First-principles data

FeCoAl (I4mm), on the lattice of FeCoGa | WC | magnetization M 1.11 Bohr magnetons per atom
Li2HgSiSe4 (Ama2) | HSE06 | ρ_calc 4.746 g/cm^3 | nearest-neighbor distance averaged over all atoms 2.383 Å | cell length a 8.389 Å | length of lattice vector b 8.379 Å | length of lattice vector c 11.12 Å
ScInTe3 (Cmc21), ε_[100] = -4.5%, uniaxial | LDA (remark: doubtful: the gap is so narrow that the bands may be crossed or inverted) | calculated band gap 0.09 eV
ordered PtS1.5Se0.25Te0.25 (P3m1) | HSE06 (remark: doubtful) | calculated minimum vertical band gap 1.144 eV
Ti3Si (Pm-3n), in the unit cell of V3Si | PET-OMat-S (machine-learned potential) | polycrystalline longitudinal sound velocity 8.364 km s⁻¹ | aggregate shear-wave velocity VS 4.173 km s⁻¹ | elastic-constant Debye temperature TD 592.9 K
Sc6CuTeSe (P-62c) | r²SCAN | calculated band gap 0.00 eV
Pb2Se3 (R-3c), (0001) plane strained biaxially by -1% | r2SCAN+rVV10 | lattice strain perpendicular to the (0001) planes 1.294 %
ordered In0.25Al0.625Ga0.125Te0.5S0.5 (Cm), biaxially strained by +3.6% in the (100) plane, cell otherwise fixed | HSE06+D3 | nearest-neighbor distance averaged over all atoms 2.547 Å | shortest bond length from Ga to its first coordination sphere 2.495 Å | longest Ga bond length in the first coordination shell 2.548 Å
hcp Ni, ε_[0001] = -1.5%, uniaxial | PET-OMat-S (machine-learned potential) | mean atomic volume 10.7 Å^3/atom [lab value: unstrained Ni (Fm-3m): volume = 10.94 Å³/atom (293 K, diffraction)]
C16H10HgN4O2 (P-1), 1 GPa | r2SCAN+D3(BJ) | cell length a 4.542 Å | length of lattice vector b 7.068 Å | length of lattice vector c 10.71 Å | ρ_calc 2.560 g/cm^3 | nearest-neighbor distance averaged over all atoms 1.196 Å | shortest bond length from Hg to its first coordination sphere 2.048 Å [lab value: C16H10HgN4O2 (P-1): a = 4.555, b = 7.537, c = 10.635 Å (single crystal, 85 K, single-crystal X-ray diffraction, on the paper's own axes)]
rhombohedral perovskite KNbO3, under +1.5% shear between [11-20] and [1-100] | r²SCAN | electron effective mass 0.71 m_e
NbMo3Se7Te (P3m1), +2% biaxial strain in the (0001) plane, other dimensions held | rev-vdW-DF2 (remark: doubtful: the average over energy may be far from the value at the Fermi level itself, and can even change the other way) | near-Fermi-level density of states (DOS, window half-width ≈ 0.4 eV) 0.268 states/eV per atom
PdCo6 (C2/m) | EAM (force field) | mean atomic volume 11.8 Å^3/atom
SrPd5Ge2 (Immm) | PBEsol | near-Fermi-level density of states (DOS, window half-width ≈ 0.2 eV) 0.412 states/eV per atom
ScCo5 (P6/mmm) | PBEsol | magnetization M 1.13 Bohr magnetons per atom
Ta2V3Rh (R-3m) | r²SCAN | enthalpy of formation -0.30 eV per atom
CrGe2 (P6222) | LAK | calculated minimum vertical band gap 0.641 eV
Ni3AuCu2Bi2 (Amm2) | r²SCAN | mean atomic volume 15.9 Å^3/atom
TiWInC (P63mc) | HSE06 | bulk modulus K 177 GPa
In2ZrC (P63/mmc) | HSE06 | mean atomic volume 18.9 Å^3/atom
As2S2Te (R3m) | optPBE-vdW | mean atomic volume 24.0 Å^3/atom
monoclinic CdSiO3 | mTASK (remark: doubtful) | hole conductivity effective mass (directional harmonic mean) 4.265 m_e
InAl5PSb5 (P3m1) | r²SCAN | cell length a 4.331 Å | length of lattice vector c 21.29 Å | ρ_calc 4.271 g/cm^3 | nearest-neighbor distance averaged over all atoms 2.613 Å
LaPtGaN (P4/nmm), +2.4% strain along [100], no Poisson relaxation | r²SCAN | nearest-neighbor distance averaged over all atoms 2.181 Å | shortest bond length from Ga to its first coordination sphere 1.943 Å | longest Ga bond length in the first coordination shell 1.943 Å
Pd6AgAl2 (Fmmm) | r²SCAN | ρ_calc 9.976 g/cm^3 | nearest-neighbor distance averaged over all atoms 2.603 Å | cell length a 4.182 Å | length of lattice vector b 10.21 Å | length of lattice vector c 12.49 Å | Ag-site bond length averaged over the 12 nearest neighbours 2.744 Å
Ni8AuInSn2 (P3m1), 16 GPa | HSE06 | near-Fermi-level density of states (DOS, window half-width ≈ 0.4 eV) 0.396 states/eV per atom
Na3CrF6 (P-31c) | PBEsol | bulk modulus K 39 GPa
ordered AlTe0.5Se0.5 (P3m1) | rev-vdW-DF2 | Voigt–Reuss–Hill shear modulus 16.72 GPa | polycrystalline Young's modulus (Hill) 41.53 GPa | elastic tensor component C11 78.17 GPa | elastic tensor component C12 21.36 GPa | elastic tensor component C13 9.97 GPa
MgLuAg2 (P4/mmm) | HSE06 | enthalpy of formation -0.26 eV per atom
In2CrO6 (I-42m) | LAK | mean atomic volume 12.6 Å^3/atom
AlSeF (C2/m) | r2SCAN+D3(BJ) (remark: doubtful: two programs disagree under rev-vdW-DF2) | cell length a 12.66 Å
Bi8Te3 (R-3m), ε_[0001] = -2%, uniaxial | r2SCAN+D3(BJ) | mean atomic volume 34.7 Å^3/atom